Simulation summary

Formula & Symmetry & Case & observed & Functional & Remark & Formation energy per atom [eV/atom] \\
\hline
V$_2$AlC & R3m & - & V2AlC (P63/mmc): formation enthalpy = -188 kJ/mol (give or take 0.037, at 298 K, from a reaction's equilibrium temperature) & BLYP & doubtful: it includes the strain energy of another functional's geometry & -0.52 \\
Ta$_2$Te$_9$ & C2/c & - & - & LDA & doubtful: it includes the strain energy of another functional's geometry & -0.10 \\
MgCrRh$_4$Ga$_2$ & P4/mmm & - & - & SevenNet-l3i5 (machine-learned potential) & - & -0.54 \\
Ru$_2$Co$_3$Pd$_2$ & C2/m & - & - & MACE-MPA-0 (machine-learned potential) & - & 0.17 \\
Rh$_2$CoAs & I4/mmm & - & - & SevenNet-l3i5 (machine-learned potential) & - & -0.14 \\
cubic perovskite CsMgF$_3$ & - & initial symmetry P4/mbm & - & HSE06 & - & -3.28 \\
TaNb$_3$AsP$_3$ & Cm & - & - & r2SCAN & - & -1.00 \\
SmS$_2$ & P2$_1$/c & - & - & r2SCAN+D3(BJ) & doubtful: it includes the strain energy of another functional's geometry & -1.99 \\
ScSH & P-6m2 & - & - & PBEsol & - & -1.50 \\
V$_6$AgSe$_8$ & R$\bar{3}$ & - & - & HSE06 & - & -0.72 \\
ScCoZn & Imma & - & - & SevenNet-0 (machine-learned potential) & - & -0.34 \\
La$_5$RuSe$_4$ & I4/m & - & - & PET-OMat-S (machine-learned potential) & - & -1.62 \\
CaB$_2$O$_4$ & Cccm & - & CaB2O4 (orthorhombic, Pbcn): formation enthalpy = -2031 kJ/mol & r2SCAN & - & -2.85 \\
Ti$_4$ZrS$_{10}$ & P$\bar{3}$m1 & - & - & r2SCAN+rVV10 & doubtful: it includes the strain energy of another functional's geometry & -1.61 \\
VAgCd2 & P4/mmm & - & - & LDA & - & 0.24 \\
Co$_3$Pt$_8$ & C2/m & - & - & r2SCAN & doubtful: it includes the strain energy of another functional's geometry & -0.11 \\
Ti$_2$Se$_3$Te & P$\bar{6}$m2 & - & - & r2SCAN+rVV10 & - & -1.04 \\
AlPS$_2$Se$_2$ & P1 & - & - & r2SCAN+D3(BJ) & - & -0.61 \\
beta-Mo$_2$N & - & - & formation enthalpy = -69.61 kJ/mol (powder, 298 K, combustion calorimetry) & PET-OMat-S (machine-learned potential) & - & -0.28 \\
CoNiAl$_2$ & P4/mmm & - & - & r2SCAN+rVV10 & - & -0.59 \\
Al$_7$P$_2$BiSb$_4$ & R3m & - & - & PET-OMat-S (machine-learned potential) & - & -0.17 \\
Ag2HgGeS4 & I-42m & - & - & optPBE-vdW & - & -0.28 \\
MgGeS$_2$ & P4/mmm & - & - & r2SCAN+rVV10 & - & -0.96 \\
NpCuPO & P4/nmm & - & - & LDA & - & -1.56 \\